Calculated properties

Formula & Symmetry & System & experimental value & Functional & Remark & Result \\
\hline
PrTeF & P4/nmm & - & - & hybrid DFT (HSE06) & - & electron band mass 0.35 m_e \\
SrSnSSe & Pmm2 & - & - & DFT (PBEsol) & - & VRH shear modulus G 22.03 GPa; isotropic Young's modulus in the Voigt–Reuss–Hill (VRH) scheme 56.59 GPa; Poisson's ratio (Voigt–Reuss–Hill average) 0.284; longitudinal sound velocity vl (polycrystalline) 3.893 km s⁻¹; polycrystalline shear wave velocity 2.137 km s⁻¹ \\
Ni6BSn2 & Fm-3m & - & - & hybrid DFT (HSE06) & - & formation enthalpy -0.24 eV/atom \\
Cd2Mg3S2Te3 & R3m & +2% biaxial (0001) strain at constant perpendicular cell length & - & hybrid DFT (HSE06) & - & lowest zone-center optical phonon frequency (negative if imaginary) 26.44 cm-1 \\
WAlO4 & C2/m & (010) in-plane biaxial strain of -0.5% & - & DFT (PBEsol) & without LO-TO splitting & top zone-centre optical mode 885 cm-1 \\
Ti2CuB2 & P4/mbm & - & - & rMS-RPBEl & - & formation enthalpy -0.59 eV/atom \\
ZnO & F-43m & +1.5% uniaxial strain along [001] & unstrained ZnO (P63mc): volume 11.90 Å³/atom (298 K, diffraction) & TM & - & V/N 12.0 Å³/atom \\
SrPb2Br5Cl & Cm & - & - & DD-r2SCANH & - & calculated smallest direct gap 5.346 eV \\
Sc2TiGeN & P4/mmm & - & - & DFT (PBEsol) & - & formation enthalpy -1.19 eV/atom \\
Ga4AlBN6 & R3 & +2% strain along the [0001] axis, no transverse cell relaxation & - & PBEsol+D3(BJ) & - & calculated bandgap 2.49 eV \\
Ti4Fe & I4/m & - & - & hybrid DFT (HSE06) & without LO-TO splitting & top zone-centre optical mode 309 cm-1 \\
MgHgGe2As3P & P1 & - & - & DFT (r2SCAN) & - & electron band mass 0.05 m_e \\